Computed values

Task: estimate the r²SCAN result for AlAs2O6 [P6_3, #173].
Answer: G-modulus 50 GPa and E 116 GPa

Q: What does r²SCAN give for alpha-gadolinium sesquisulfide?
A: The G-modulus is 43 GPa and the E is 110 GPa.

Task: estimate the r²SCAN result for ZnMg3N [Pm-3m, #221].
Answer: G-modulus 56 GPa and E 135 GPa

Task: estimate the r²SCAN result for Os6Ru45W4Ca [P-6m2, #187].
Answer: G-modulus 184 GPa and E 465 GPa

Q: What does r2SCAN+rVV10 give for Ag5Sr3 [R-3m, #166]?
A: The G-modulus is 14 GPa and the E is 38 GPa.

Q: What does r²SCAN give for GaIn5Rh3Te [Fmm2, #42]?
A: The G-modulus is 44 GPa and the E is 115 GPa.

Task: estimate the r2SCAN+rVV10 result for plutonyl sulfate (PuO2(SO4)) [P-1, #2].
Answer: G-modulus 23 GPa and E 57 GPa

Q: What does r2SCAN+U give for Mo2CuCsO8 [P-3, #147]?
A: The G-modulus is 17 GPa and the E is 39 GPa.

Task: estimate the r²SCAN result for LaDyGe [I4/mmm].
Answer: G-modulus 36 GPa and E 89 GPa

Q: What does r2SCAN+rVV10 give for zinc-blende boron arsenide?
A: The G-modulus is 138 GPa and the E is 313 GPa.
In experiments on it, the shear modulus is 128 GPa (zinc blende, single crystal, from measured elastic constants) and the Young's modulus is 388 GPa (cubic, single crystal).

Task: estimate the r²SCAN result for Ti3Al2Bi [P4/nmm].
Answer: G-modulus 30 GPa and E 75 GPa

Task: estimate the r²SCAN result for Al9Ir2La [P6/mmm, #191].
Answer: G-modulus 50 GPa and E 129 GPa